DFT-PBEsol predicts that tetragonal CaRhSi (No. 129) (remark: without LO-TO splitting) has a highest phonon wavenumber at q = 0 (without LO–TO splitting) of 355 1/cm.
r2SCAN+D3(BJ) gives rhombohedral CaZnAsCl (No. 166) a softest optical mode frequency at q = 0 (negative if unstable) of 42.85 1/cm.
OFR2 gives C15 NbCo₂ (+2% biaxial strain parallel to (001)) a volume of 12.5 Å^3/atom. When unstrained NbCo2 (Fd-3m) is measured, the volume is 12.95 Å³/atom (diffraction).
MS2 gives hexagonal CaRu₂Ga₃ (No. 191) a volume of 17.2 Å^3/atom.
MACE-MPA-0+D3(BJ) (machine-learned potential) gives orthorhombic Ga₃NP₂ (No. 44) (+1.6% biaxial strain parallel to (001)) an E_strained − E_unstrained of 2.801 meV atom⁻¹ and a mean biaxial stress (tension positive) of 1.654 GPa.
DFT-r2SCAN predicts that monoclinic Ge₂Nb₂O₇ (No. 12) (remark: doubtful) has a mean distance to the closest neighbouring atom of 1.930 angstrom, a unit-cell parameter a of 8.218 angstrom and a b of 6.468 angstrom.
DFT-PBEsol predicts that alpha-cristobalite germanium dioxide has a calculated band gap Eg of 3.38 eV. Measurements on GeO2 (rutile, P42/mnm) find a band gap of 4.68 eV (10 K, optical absorption).
N12 gives cubic NbO (niobium monoxide) (No. 221) (+0.5% axial strain in the [111] direction) a softest optical mode frequency at q = 0 (negative if unstable) of 184.2 1/cm.